First-principles data

We ran PW91 on Na2Te (Fm-3m) (at 4.5 GPa) and found that its computed energy gap is 2.5 eV.
When RuO2 (P42/mnm) (+3% biaxial strain in the (001) plane, other dimensions held) is calculated with PBEsol, the computed energy gap is 0.0 eV. In experiments on unstrained RuO2 (P42/mnm), the band gap is 0 eV (a metal, no gap).
When trigonal TaMo2CN2 (P3m1) is calculated with r2SCAN, the computed energy gap is 0.0 eV.
We ran HSE06 on AlBNAs (R3m) (-2% uniaxial strain along [0001]) and found that its computed energy gap is 1.1 eV.